Simulation summary

ordered In<sub>0.25</sub>Al<sub>0.75</sub>P<sub>0.25</sub>As<sub>0.75</sub> (space group Pm), -1.6% [001] uniaxial strain | PBE+D4 | calculated band gap: 1.20 eV
ordered Sc<sub>0.5</sub>In<sub>0.5</sub>N (space group C2/m), ε<sub>biax</sub> = +1.5% in the (001) plane | DFT-r2SCAN | calculated band gap: 1.58 eV
W2Se3S, sheet, +3% uniaxial strain along a shortest lattice vector, other dimensions held | HSE06@PBE | calculated band gap: 1.88 eV
Cu<sub>2</sub>ZnO<sub>4</sub> (space group I4<sub>1</sub>/amd) | DFT-PBEsol | calculated band gap: 0.33 eV
H (space group I4/mmm) | GW (G0W0@PBE) | calculated band gap: 14.73 eV [experiment: H2 (solid, P63/mmc): optical gap 10.9 eV (electronic excitation threshold at zero pressure)]
GaTe, two-dimensional structure | DFT-PBEsol | calculated band gap: 1.52 eV
baddeleyite-type TiO<sub>2</sub> (space group P2<sub>1</sub>/c) | GW (G0W0@PBEsol) | calculated band gap: 3.67 eV [experiment: TiO2 (tetragonal): band gap 3.1 eV]
PtH<sub>4</sub> (space group I4<sub>1</sub>md), ε<sub>biax</sub> = +1% in the (001) plane | HSE06@PBE | calculated band gap: 3.03 eV
Hf2SSe3 (space group P3m1), -0.5% biaxial strain in the (0001) plane | GW (G0W0@PBE) | calculated band gap: 0.87 eV [experiment: unstrained Hf2SSe3 (alloy, P-3m1): band gap 1.35 eV (300 K, optical absorption edge)]
21R-SiC (space group R3m), +1.5% uniaxial strain along [0001] | PBE+D3(BJ) | calculated band gap: 1.79 eV [experiment: unstrained SiC (21R, R3m): band gap 2.86 eV (exciton energy gap, at 4.2 or 6 K)]
AlBiO<sub>4</sub> (space group P3<sub>2</sub>21) | DFT-HSE06 | calculated band gap: 2.80 eV
TiSi<sub>3</sub>C<sub>4</sub> (space group P-4m2), +2.4% [001] uniaxial strain | DFT-HSE06 | calculated band gap: 1.76 eV
ScAl<sub>3</sub>O<sub>6</sub> (space group R-3) | DFT-r2SCAN | calculated band gap: 5.56 eV
CuPt-ordered Ga<sub>0.5</sub>Al<sub>0.5</sub>As, +1.5% strain along [0001], no Poisson relaxation | DFT-PBEsol | calculated band gap: 0.72 eV
RuPt (space group P4/mmm) | DFT-PBE | calculated band gap: 0.00 eV
LaLuAl<sub>2</sub>O<sub>6</sub> (space group I-42m) | DFT-PBEsol | calculated band gap: 3.77 eV